DFT-r2SCAN gives a neutral O interstitial in CaCsSbCl6 [P312] (supercell size: 27 atoms, reference: pure elements) a ΔEf of 0.6 eV.
DFT-r2SCAN gives Ga substituting for Si in Ge3SiC4 [Pm] (1 in 4) a density of states within about 0.4 eV of the Fermi energy of 0.234 states/eV per atom.
DFT-HSE06 predicts that a neutral Zn monovacancy (site 1 of 7) in Zn7MgS5Se3 [Cm] (supercell size: 32 atoms, reference: pure elements) (remark: doubtful: it includes the strain energy of another functional's geometry) has a ΔEf of 4.6 eV.
r2SCAN-L gives NiIr2 (001) [Pnma] (t_film = 15.8 Å) a density of states within about 0.2 eV of the Fermi energy of 1.548 states/eV per atom.
DFT-r2SCAN predicts that SrBiAsO5 [P-1] has a computed width of the largest electronic gap close to EF of 3.856 eV and a computed ε(lowest unoccupied) − ε(highest occupied) of 3.856 eV.
DFT-PBEsol predicts that BiSrCsBr6 (11-20) [P312] (t_film = 11.5 Å) has a surface energy σ of 0.2 J/m².
r2SCAN+D3(BJ)-ATM gives SnPd2Ti (100) [I4/mmm] (t_film = 4.3 Å) a workfunction of 4.4 eV.
DFT-HSE06 predicts that Al3Ga5PAs7 [P1] has a computed width of the largest electronic gap close to EF of 1.992 eV and a computed ε(lowest unoccupied) − ε(highest occupied) of 1.992 eV.
DFT-HSE06 predicts that Pd2NiFe2Mn2 [I4mm] has a density of states within about 0.4 eV of the Fermi energy of 0.381 states/eV per atom, a degree of spin polarisation around EF of -45.85 % and a largest local spin magnetic moment μ_spin of 3.876 μB.
PET-OMat-S+D3(BJ) (machine-learned potential) predicts that Bi6Se4S2Te3 [Cm] has a B0 of 36 GPa.
HISS predicts that the (001) surface of Sc2ZnN [Cmcm] (4.4 Å film) has a computed energy band gap of 0.0 eV.
SCAN+rVV10 gives an atomically thin sheet of Mo2S3Te [P2/m] (number of layers: 1) (remark: doubtful: it includes the strain energy of another functional's geometry) a formation energy of -0.7 eV atom⁻¹.
DFT-r2SCAN predicts that SnCoHf2 (100) [P2_1/m] (t_film = 5.4 Å) has a density of states within about 0.2 eV of the Fermi energy of 0.712 states/eV per atom.
DFT-PBEsol predicts that a neutral Fe-on-Nb antisite in Co4FeNb [F-43m] (supercell size: 24 atoms, reference: pure elements) has a ΔEf of 1.8 eV.
DFT-PBEsol predicts that RhNb3 (110) [Fm-3m] (t_film = 6.8 Å) has a workfunction of 4.6 eV.
r2SCAN+D3(BJ)-ATM predicts that a Si substitutional on Al in AlGa3In2Sb6 [Pm] (1 out of 4) has a computed ε(lowest unoccupied) − ε(highest occupied) of 0.000 eV.
DFT-r2SCAN predicts that HfSb3 [Cmcm] has a density of states within about 0.4 eV of the Fermi energy of 0.362 states/eV per atom, a G_VRH of 48.15 GPa, a modulus of elasticity (Hill average) of 120.5 GPa, a VRH Poisson's ratio of 0.251, a polycrystalline longitudinal elastic wave velocity vl of 3.982 km s⁻¹ and a polycrystalline shear wave velocity of 2.296 km s⁻¹.
MACE-MPA-0+D3(BJ) (machine-learned potential) gives Cu substituting for Mg in CaMgS2O8 [P-3m1] (1 in 6) a substitution energy of 5.6 eV.
AM05 gives a neutral Mo-on-Se antisite (next to 2 Mo and 1 W) in a sheet of Mo2WSe6 (cell size N_atoms = 27) a M_tot per cell of 2 μB and a largest local spin magnetic moment μ_spin of 1.728 μB.
HSEsol predicts that zinc diarsenide (001) [P4_32_12] (t_film = 9.7 Å) has a computed energy band gap of 1.7 eV. As measured, bulk ZnAs2 (P21/c) has a band gap of 0.98 eV (300 K, exciton line in transmission plus binding energy).
DFT-PBEsol predicts that a neutral Zr-on-vanadium antisite in a sheet of VZr2Se6 (supercell size: 36 atoms, reference: pure elements) has a ΔEf of -2.2 eV.
DFT-PBEsol gives an Al substitutional on Cd in cubic perovskite cesium cadmium fluoride [Pm-3m] (1 out of 7) a computed width of the largest electronic gap close to EF of 3.147 eV and a computed ε(lowest unoccupied) − ε(highest occupied) of 0.000 eV.
DFT-r2SCAN gives Co9B2CSn3 [P-3m1] a cell volume per atom of 11 Å^3/atom.
DFT-r2SCAN gives a N substitutional on O (site 1 of 2) in TaFeNi2O6 [R3] (1 out of 24) a M_tot per cell of 19 μB and a largest local spin magnetic moment μ_spin of 3.955 μB.